First-principles data

scheelite-type gadolinium vanadate by r2SCAN and HSE06 => high-frequency relative permittivity 4.40, ionic part of the relative permittivity 11.4, refractive index n 2.10, Δn 0.080, electronic zero-frequency reflectivity R(0) 0.126, electronic polarisability 9.27 Å³ per formula unit
Mg2AlVO6 (R3) by DFT (r2SCAN) => high-frequency relative permittivity 4.89, ionic part of the relative permittivity 15.9, refractive index n 2.21, Δn 0.004, electronic zero-frequency reflectivity R(0) 0.142, electronic polarisability 12.8 Å³ per formula unit
barium gold fluoride BaAu₂F₁₂ (P4̄m2) by hybrid DFT (HSE06) => high-frequency relative permittivity 2.37, refractive index n 1.54, Δn 0.012, electronic zero-frequency reflectivity R(0) 0.045, electronic polarisability 18.8 Å³ per formula unit
AgS₂O₆F₂ (silver(II) fluorosulfate) (P2₁/c) by r2SCAN and HSE06 => high-frequency relative permittivity 2.88, ionic part of the relative permittivity 2.60, refractive index n 1.70, Δn 0.210, electronic zero-frequency reflectivity R(0) 0.067, electronic polarisability 15.2 Å³ per formula unit
strontium manganese niobium oxide Sr₃Mn₂NbO₉ (P3̄m1) by hybrid DFT (HSE06) => high-frequency relative permittivity 7.80, refractive index n 2.79, Δn 0.050, electronic zero-frequency reflectivity R(0) 0.223, electronic polarisability 29.7 Å³ per formula unit
MgInGaF6 (P312) by hybrid DFT (HSE06) => high-frequency relative permittivity 2.34, refractive index n 1.53, Δn 0.010, electronic zero-frequency reflectivity R(0) 0.044, electronic polarisability 10.4 Å³ per formula unit
copper indium chromium selenide CuInCr₄Se₈ (F4̄3m) by hybrid DFT (HSE06) => high-frequency relative permittivity 9.74, refractive index n 3.12, Δn 0.000, electronic zero-frequency reflectivity R(0) 0.265, electronic polarisability 53.5 Å³ per formula unit
CH4LiN3 (P21/c) by hybrid DFT (HSE06) => high-frequency relative permittivity 2.77, refractive index n 1.66, Δn 0.098, electronic zero-frequency reflectivity R(0) 0.062, electronic polarisability 6.19 Å³ per formula unit
LaTaO₄ (lanthanum tantalate) (Pbca) by DFT (r2SCAN) (remark: has imaginary modes) => high-frequency relative permittivity 4.68, refractive index n 2.16, Δn 0.074, electronic zero-frequency reflectivity R(0) 0.135, electronic polarisability 10.9 Å³ per formula unit, maximum polar LO phonon wavenumber 914 1/cm; vs observed: LaTaO4 (monoclinic P21/c): electronic permittivity 4.63 (ceramic, 300 K, infrared reflectivity fit)
Cu₂GeS₃ (copper germanium sulfide) (Cmc2₁) by DFT (r2SCAN) => high-frequency relative permittivity 10.3, ionic part of the relative permittivity 2.15, refractive index n 3.20, Δn 0.229, electronic zero-frequency reflectivity R(0) 0.275, electronic polarisability 19.8 Å³ per formula unit
LaY2TaO7 (Cmcm) by DFT (r2SCAN) => high-frequency relative permittivity 4.29, ionic part of the relative permittivity 23.9, refractive index n 2.07, Δn 0.035, electronic zero-frequency reflectivity R(0) 0.122, electronic polarisability 18.9 Å³ per formula unit
Ba4SrF10 (I4/m) by hybrid DFT (HSE06) => high-frequency relative permittivity 2.19, refractive index n 1.48, Δn 0.000, electronic zero-frequency reflectivity R(0) 0.037, electronic polarisability 19.4 Å³ per formula unit
potassium lanthanum palladium oxide KLaPdO₃ (C2/m) by hybrid DFT (HSE06) => high-frequency relative permittivity 4.42, refractive index n 2.10, Δn 0.348, electronic zero-frequency reflectivity R(0) 0.126, electronic polarisability 12.2 Å³ per formula unit
MnTi4(PO4)6 (R-3) by hybrid DFT (HSE06) => high-frequency relative permittivity 3.30, refractive index n 1.82, Δn 0.021, electronic zero-frequency reflectivity R(0) 0.084, electronic polarisability 46.3 Å³ per formula unit
yttrium gallium iridium oxide YGaIrO₆ (P3̄1c) by hybrid DFT (HSE06) => high-frequency relative permittivity 6.04, refractive index n 2.46, Δn 0.288, electronic zero-frequency reflectivity R(0) 0.178, electronic polarisability 16.3 Å³ per formula unit
rubidium thallium fluoride Rb₃TlF₆ (I4/mmm) by DFT (r2SCAN) (remark: has imaginary modes) => high-frequency relative permittivity 2.04, refractive index n 1.43, Δn 0.015, electronic zero-frequency reflectivity R(0) 0.031, electronic polarisability 14.0 Å³ per formula unit, maximum polar LO phonon wavenumber 456 1/cm